Simulation summary

GGA-PBEsol gives a (11-20) slab of TaTiC (space group #160) (d_slab = 4.6 Å) an avg. NN distance rNN of 2.050 Å, a distance between the top and bottom atomic planes of the slab of 3.120 Å and a closest atom–atom distance of 2.007 Å.
PW91 predicts that Al₂LaBaSi₂ (space group #191) has a DOS within ~0.4 eV of EF of 0.527 states/eV per atom.
r²SCAN gives a (0001) slab of β-tin nitride (space group #176) (d_slab = 8.6 Å) an electron affinity of 5.60 eV.
PET-OMAD-S (machine-learned potential) predicts that a neutral vacancy on the titanium sublattice in MoTiS₃Se (space group #156) (supercell size: 24 atoms, reference: pure elements) (remark: doubtful: it includes the strain energy of another functional's geometry) has an E_f of 4.99 eV.
PET-OMAD-S (machine-learned potential) predicts that a neutral C vacancy (site 3 of 3) in Al8BC5 (space group R-3m) (42-atom cell, from the pure elements) has an E_f of 1.39 eV.
PET-OMat-S (machine-learned potential) predicts that AgCu2Sn (space group Ama2) has a V/N of 16.3 Å³ per atom.
r²SCAN predicts that a (100) thin film of ZrO₂ (zirconium dioxide) (roughly 7 Å in thickness, outermost O sites occupied by Se) has a VBM depth below vacuum of 5.74 eV.
GGA-PBEsol gives a (10-10) slab of w-boron nitride (d_slab = 11.0 Å) an avg. NN distance rNN of 1.509 Å, a distance between the top and bottom atomic planes of the slab of 9.420 Å and a closest atom–atom distance of 1.390 Å.
GGA-PBE gives a (110) slab of LiInO (space group #123) (d_slab = 4.3 Å) a DOS within ~0.2 eV of EF of 0.229 states/eV per atom.
GGA-PBE predicts that a (001) slab of C49 hafnium disilicide (space group #63) (d_slab = 3.7 Å) has a DOS within ~0.2 eV of EF of 0.623 states/eV per atom.
rSCAN predicts that the (110) surface of BeCo (space group Pm-3m) (10.9 Å film) has a total magnetic moment per atom of 0.29 Bohr magnetons per atom.
DFT-LDA gives phosphorus replacing sulfur (next to 2 Nb and 1 Ti) in NbTiS₄ (space group #65) (1 out of 16) (remark: doubtful: it includes the strain energy of another functional's geometry) a substitution energy of 1.68 eV.
optB88-vdW gives a neutral interstitial hydrogen atom in SrRuO₃ (SRO) (space group #63) (supercell size: 30 atoms, reference: pure elements) (remark: doubtful: it includes the strain energy of another functional's geometry) an E_f of -0.09 eV.
r²SCAN gives Ga₃InCu₄O₈ (space group #10) an a of 5.306 Å, a cell length b of 3.044 Å and a unit-cell edge length c of 11.47 Å.
GGA-PBEsol predicts that Ga6PN2As3 (space group P31m) has a DOS within ~0.4 eV of EF of 0.082 states/eV per atom.
HSE06@PBE predicts that a (100) slab of Al₂GaNP₂ (space group #119) (d_slab = 3.7 Å) has a VBM depth below vacuum of 5.63 eV.
GGA-PBE predicts that Nb4N5 (space group I4/m) has a V/N of 11.3 Å³ per atom. In the lab, Nb4N5 (I4/m) shows a volume of 11.28 Å³/atom (diffraction).
GGA-PBEsol gives boron replacing carbon in hexagonal tungsten carbide (doped at 1 in 18, biaxially strained by -1.5% in the (0001) plane) a substitution energy of 0.88 eV.
GGA-PBEsol gives the (11-20) surface of PdTeSe (space group P3m1) (9.8 Å film) a WF of 4.64 eV.
r²SCAN predicts that oxygen replacing chlorine in Ba₂F₂BrCl (space group #99) (1 out of 4) has a total magnetization of the cell of 1 μ_B and a largest atomic spin magnetic moment of 0.754 μ_B.
GGA-PBEsol gives a (100) slab of Au₃K₂ (space group #71) (d_slab = 4.8 Å) a DOS within ~0.2 eV of EF of 0.357 states/eV per atom.
r2SCAN+rVV10 predicts that MoWS₂Se₂ (space group #6) (remark: doubtful: it includes the strain energy of another functional's geometry) has an enthalpy of formation of -0.85 eV per atom.
GGA-PBE predicts that a (10-10) slab of NiMn₂O₃ (space group #164) (d_slab = 8.0 Å) (remark: doubtful) has a DOS within ~0.2 eV of EF of 0.529 states/eV per atom, a spin polarisation in the vicinity of the Fermi level of 10.82 % and a largest atomic spin magnetic moment of 4.191 μ_B.
DFT-LDA gives a (11-20) slab of ZnK₄P₂ (space group #166) (d_slab = 11.3 Å) a calculated bandgap energy of 0.47 eV.
PET-MAD-S 1.6 (machine-learned potential) predicts that neutral antisite molybdenum on the titanium sublattice in MoTiS₄ (space group #187) (supercell size: 24 atoms, reference: pure elements) (remark: doubtful: it includes the strain energy of another functional's geometry) has an E_f of 1.42 eV.
r2SCAN+D3(BJ) gives Sn₃MgO₄ (space group #107) a hole eff. mass (directional harmonic avg.) of 1.461 mₑ.
GGA-PBEsol gives the (110) surface of Cu2InAl3 (space group Fmm2) (6.5 Å film) a surface energy per unit area of 1.07 J m⁻².
GGA-PBE gives a neutral Ga vacancy (next to 5 Al and 7 Ga) in GaAl (space group Pm) (32-atom cell, Ga-rich) (remark: doubtful: it includes the strain energy of another functional's geometry) an E_f of 0.05 eV.
SevenNet-l3i5+D3(BJ) (machine-learned potential) gives ordered InTe₀.₅Se₀.₅ (space group #186) a minimum optical phonon frequency ω_min at the Γ point (imaginary modes negative) of 16.08 cm-1.
GGA-PBE predicts that Zn₅MgS₄Te₂ (space group #156) has a calculated gap between the highest occupied and lowest unoccupied levels of 0.141 eV.
optB88-vdW+U gives a neutral vacancy on the oxygen sublattice (site 1 of 5) in tavorite LiHFePO₅ (periodic cell with 36 atoms) (remark: not the ground state) a total magnetization of the cell of 20 μ_B and a largest atomic spin magnetic moment of 4.353 μ_B.
r2SCAN+D3(BJ) gives a 2D sheet of 2H-tin disulfide (space group #164) (number of layers: 4) a calculated minimum direct band gap of 2.110 eV. In experiments on bulk SnS2 (CdI2 type, P-3m1), the smallest direct gap is 2.88 eV (single crystal, forbidden direct transitions, optical absorption).